DFT results

| Compound | Space group | Functional | Remark | Formation energy [eV/atom] | observed |
|---|---|---|---|---|---|
| Al2SeS | Cm, No. 8 | LDA | doubtful: it includes the strain energy of another functional's geometry | -0.8 | - |
| Ge3Sn | P3m1, No. 156 | HSE06 | doubtful: it includes the strain energy of another functional's geometry | 0.1 | - |
| WNbAl10 | P312 | r2SCAN | - | -0.2 | - |
| In3BP3As | R3m, No. 160 | optB86b-vdW | doubtful: it includes the strain energy of another functional's geometry | 0.1 | - |
| Sc2C | Pnnm, No. 58 | optB86b-vdW | - | -0.5 | - |
| Au2TiF6 | P-31m, No. 162 | PBEsol | - | -1.9 | - |
| ZrCuSn | P-6m2, No. 187 | r2SCAN | - | -0.4 | - |
| In4AlPBi4 | I-4m2, No. 119 | r2SCAN | - | -0.1 | - |
| Al2SiS | I-42d, No. 122 | PBEsol | - | -0.3 | - |
| Ag2MnZrSe4 | Fmm2, No. 42 | HSE06 | - | -0.8 | - |
| RuWO4 | I4_1md, No. 109 | RPA@r2SCAN | - | -1.7 | - |
| RbNaIn2Si2 | P4mm, No. 99 | BEEF-vdW | - | 0.1 | - |
| HfPd | Cmcm, No. 63 | BEEF-vdW | - | -0.6 | formation enthalpy = -134.8 kJ/mol, or -0.6986 eV/atom (high-temperature mixing calorimetry at 1400 K) |
| MnFeB2 | Imm2, No. 44 | PBEsol | - | -0.3 | - |
| Ti2TaMo3 | P2/m | SevenNet-0 (machine-learned potential) | - | -0.2 | - |
| Rh2ZnSi2 | P4/mbm, No. 127 | r2SCAN+rVV10 | - | -0.5 | - |
| Hf2AgNi3Al2 | P-4m2 | PBEsol | - | -0.5 | - |
| Ca2Pd2Cu | Immm, No. 71 | rev-vdW-DF2 | doubtful: it includes the strain energy of another functional's geometry | -0.6 | - |
| InAl4P2Sb3 | R3m, No. 160 | PET-OMat-S (machine-learned potential) | - | -0.2 | - |
| In2BN2As | P3m1, No. 156 | MS-PBEl | doubtful: it includes the strain energy of another functional's geometry | 0.3 | - |
| LaZnGa3 | I-4m2 | MACE-MPA-0 (machine-learned potential) | - | -0.5 | - |
| Mg3Zn4Te7 | R3m, No. 160 | r2SCAN | - | -0.8 | - |
| La2PdCuZn4 | Amm2, No. 38 | PBEsol | - | -0.4 | - |
| In3GaBi4 | I-42m, No. 121 | PBEsol | - | 0.1 | - |
| Au5In | P-6m2, No. 187 | optPBE-vdW | - | 0.0 | - |
| TiReSeTe3 | P3m1, No. 156 | LDA | - | -0.3 | - |
| Re2S3Se | Pm, No. 6 | LDA | - | -0.5 | - |
| MgRu2B2 | P4/mbm, No. 127 | r2SCAN+SOC | - | -0.3 | - |
| Ta8Co2SiGe | P422, No. 89 | r2SCAN | - | -0.4 | - |
| Mg2AlNO2 | Cmc2_1, No. 36 | r2SCAN | - | -2.4 | - |
| NbMoN2 | Pnnm, No. 58 | RPA@r2SCAN | doubtful: it includes the strain energy of another functional's geometry | -0.8 | - |
| HfNb2C3 | P-3m1, No. 164 | r2SCAN | - | -0.9 | - |